Simulation summary

AuBiOTe (Cmme), at 4.5 GPa by PET-MAD-S 1.6 (machine-learned potential) → atomic volume 20.8 Å^3/atom
ordered Zr0.5Ti0.5B2 (P6/mmm, No. 191), 1 + 1 superlattice by DFT (LDA) → near-Fermi-level density of states (DOS, window half-width ≈ 0.4 eV) 0.125 states/eV per atom
InAl4SbAs4 (R3m), +0.5% biaxial strain in the (11-20) plane by hybrid DFT (HSE06) → relative change in the (11-20) interplanar spacing -0.296 %
Y2SbSe (P4/mmm, No. 123) by DFT (LDA) → Debye temperature ΘD from the average sound velocity 304.6 K
rock-salt AlN, +0.5% biaxial strain in the (001) plane by DFT-PBEsol → calculated band gap 4.31 eV [experiment: unstrained AlN (hexagonal, P63mc): band gap = 5.9 eV (293 K)]
Ga7P6Sb (R3m) by SevenNet-l3i5 (machine-learned potential) (remark: without LO-TO splitting) → top zone-centre optical mode 338 cm^-1
SiC (Imm2, No. 44) by PET-MAD-S 1.6 (machine-learned potential) (remark: without LO-TO splitting) → top zone-centre optical mode 878 cm^-1 [experiment: SiC (3-layer polytype, F-43m): highest zone-centre phonon = 795 cm⁻¹ (Raman)]
CoPdSn2 (P-3m1), on the lattice of CoCuSn2 by DFT (r2SCAN) → mean nearest-neighbour distance 2.555 Å, avg. NN distance at the Pd site (8 neighbors) 2.661 Å